compound  space group  system  functional  result  measured
HfCu2Si2 (hafnium copper silicide)  I4/mmm, no. 139  -  r2SCAN  compression modulus 160 GPa  -
CoRh3C (cobalt rhodium carbide)  Pm-3m, no. 221  -  r2SCAN  maximum local magnetic moment 2.51 μ_B; saturation magnetisation μ_0M_s 0.00 T; magnitude of the spin polarization at the Fermi level 0.0 %; E(lowest non-FM order) − E(FM) -73 meV per magnetic atom  -
CaNiO2 (calcium nickel oxide)  R-3m, no. 166  -  r2SCAN+U  average volume per atom 11.1 Å3/atom  -
Lu2Pd4ZnSn  P4/mmm  -  PBE  compression modulus 113 GPa  -
Ba2CrS4 (barium chromium sulfide)  P21/m, no. 11  -  r2SCAN  heat of formation -1.77 eV/atom  -
(010)-oriented ordered In0.75Al0.25N surface  Pmn21, no. 31  against: water  HSE06, with the vacuum from r2SCAN  IP (HSE06) 5.80 eV; electron affinity (EA) from the HSE06 hybrid functional 4.14 eV  -
K2MnCl4 (potassium tetrachloromanganate(II))  Cmce, no. 64  -  r2SCAN+U+rVV10  average volume per atom 27.4 Å3/atom  -
BeW3N6 (beryllium tungsten nitride)  R3m, no. 160  -  r2SCAN  total magnetic moment per atom 0.00 μB per atom  -
PbBrF (lead bromofluoride)  P4/nmm, no. 129  -  HSE06  calculated band gap 3.56 eV  -
IrTe2I  P21/c, no. 14  -  r2SCAN+rVV10  average volume per atom 28.3 Å3/atom  -
Na2SrCdAs2 (sodium strontium cadmium arsenide)  Pmc21, no. 26  -  r2SCAN  total magnetic moment per atom 0.00 μB per atom  -
Cr3Be intermetallic  Pm-3n, no. 223  -  PBE  average volume per atom 10.7 Å3/atom  -
VF3 (vanadium(III) fluoride)  Fd-3m, no. 227  -  r2SCAN+U  total magnetic moment per atom 0.50 μB per atom  -
B-site ordered inverse spinel NFO  P4122, no. 91  -  r2SCAN  maximum local magnetic moment 3.80 μ_B; saturation magnetisation μ_0M_s 0.33 T; E(lowest non-FM order) − E(FM) -300 meV per magnetic atom  NiFe2O4 (inverse spinel, Fd-3m): ordered moment 4.73 μB (for Fe, octahedral B site, neutron diffraction); NiFe2O4 (spinel, Fd-3m): saturation magnetisation 0.34 T (298 K)
W2Mo2N3F9  P1  -  r2SCAN+U  heat of formation -1.99 eV/atom  -
U3Pt3Ga8 intermetallic  C2/m, no. 12  -  r2SCAN  theoretical density 11.92 g/cc; energy relative to the most stable decomposition products 34 meV atom⁻¹; cohesive energy E_c 4.65 eV/atom; DOS at the Fermi level 0.42 per eV per atom  -
Be11C4N2  Amm2, no. 38  -  r2SCAN  average volume per atom 7.0 Å3/atom  -
Pb2NiF6 (lead nickel fluoride)  I4/mmm, no. 139  -  r2SCAN  theoretical density 8.02 g/cc; cohesive energy E_c 4.19 eV/atom  -
CsTl2Cl6 (cesium thallium chloride)  Fd-3m, no. 227  -  HSEsol  theoretical density 3.78 g/cc; energy relative to the most stable decomposition products 117 meV atom⁻¹  -
GdZnGe (gadolinium zinc germanide)  P63/mmc, no. 194  -  r2SCAN  maximum local magnetic moment 7.12 μ_B; saturation magnetisation μ_0M_s 0.00 T; magnitude of the spin polarization at the Fermi level 0.0 %; E(lowest non-FM order) − E(FM) -8 meV per magnetic atom  -
K2PdO3 (potassium palladium oxide)  C2/m, no. 12  -  PBE  average volume per atom 14.6 Å3/atom  -
MoO2Cl2·H2O  Pmn21, no. 31  -  r2SCAN+D4  theoretical density 2.95 g/cc; energy relative to the most stable decomposition products -3 meV atom⁻¹  -
CrFe2Ni intermetallic  P4/mmm, no. 123  -  r2SCAN  heat of formation 0.02 eV/atom  -
MgAl2O(BO3)2  R-3c, no. 167  -  HSE06  heat of formation -2.87 eV/atom  -
Gd(OH)S·H2O  Cm, no. 8  -  r2SCAN+rVV10  theoretical density 4.37 g/cc; energy relative to the most stable decomposition products 28 meV atom⁻¹; cohesive energy E_c 4.59 eV/atom  -
MnOBr  R-3, no. 148  -  PBE  average volume per atom 18.9 Å3/atom  -
ZrO2 (zirconium oxide)  Pnma, no. 62  -  HSE06  calculated band gap 5.73 eV  ZrO2 (phase not stated): band gap 5.6 eV (nominal reported gap)
Fe5O3Cl9  Amm2, no. 38  -  r2SCAN+U+rVV10  maximum local magnetic moment 3.94 μ_B; saturation magnetisation μ_0M_s 0.00 T; E(lowest non-FM order) − E(FM) -52 meV per magnetic atom  -
In2Ti3TeO12  C2, no. 5  -  r2SCAN  total magnetic moment per atom 0.00 μB per atom  -
Cu3FePdO8 (copper iron palladium oxide)  R3m, no. 160  -  r2SCAN  total magnetic moment per atom 0.08 μB per atom  -
La2NiMnO6  Fm-3m  -  PBE  calculated band gap 0.57 eV  La2NiMnO6 (P21/c): band gap 1.4 eV
CoCrMoO6 (cobalt chromium molybdenum oxide)  P42nm, no. 102  -  r2SCAN+rVV10  spin polarisation of the current along its most favourable direction 0.0 %; maximum altermagnetic spin splitting 0.00 eV; average altermagnetic (AM) splitting of opposite-spin bands 0.000 eV; energy of the lowest non-altermagnetic order relative to the lowest altermagnetic order 0.0 meV per magnetic atom  -